Calculated properties

The (001) surface of beta-SbO2 (space group C2/c) (6.5 Å film) was studied in DFT (r2SCAN), where its nearest-neighbor distance averaged over all atoms equals 1.992 Å, its extent of the slab's atomic coordinates along the surface normal equals 5.596 Å and its separation of the closest pair of atoms equals 1.945 Å.
A substitutional In impurity at the Pb site in rock-salt PbTe (space group #225) (1 out of 16) was studied in DFT-PBE, where its unit-cell parameter a equals 6.556 Å, its mean dopant-site bond length (CN = 6) equals 3.233 Å and its relative change in volume per atom equals -0.604 %.
Within PBE+D3(BJ), a two-dimensional structure of ScVAs2Br2 (space group #6) (2-layer slab) is found to have a nearest-neighbor distance averaged over all atoms of 2.506 Å, a height difference Δz between the highest and lowest atoms of 9.504 Å and an average layer-to-layer distance of 6.148 Å.
Within rev-vdW-DF2, a two-dimensional structure of SnGeSeTe (space group #11) (1-layer-thick film) is found to have a calculated minimum direct band gap of 0.958 eV.
A two-dimensional structure of TaS2 (space group #166) (1-layer-thick film) was studied in LDA (VWN), where its N(EF) equals 0.492 states/eV per atom.
A neutral S-site vacancy (site 1 of 2) in Pt3S2Se4 (space group #156) (36-atom supercell, referenced to the pure elements) was studied in PET-OMAD-S (machine-learned potential) (remark: doubtful: it includes the strain energy of another functional's geometry), where its ΔEf equals 1.92 eV.
clinopyroxene MgGeO3 was studied in rigid-ion Morse (force field), where its average volume per atom equals 11.6 Å³/atom. As measured, MgGeO3 (C2/c) has a volume of 10.88 Å³/atom (293 K, diffraction).
Within DFT-PBE, ZrWS4 (space group #7) is found to have a density of states within about 0.4 eV of the Fermi energy of 0.442 states/eV per atom.
Within DFT-PBE, a neutral N interstitial in Pd (space group Fm-3m) (27-atom cell) is found to have a largest host-atom relaxation distance of 0.053 Å.
A (100) slab of LiBGeO4 (space group #82) (slab thickness = 4.6 Å) was studied in DFT (LDA), where its conduction band minimum below the vacuum level equals 3.54 eV.
Within SevenNet-l3i5 (machine-learned potential), Al4P3As (space group R3m) is found to have an average volume per atom of 21.4 Å³/atom.
MgZn3Si4N8 (space group #1) was studied in PBE+D3(BJ), where its direction-averaged hole mass mh (harmonic mean) equals 1.127 m0.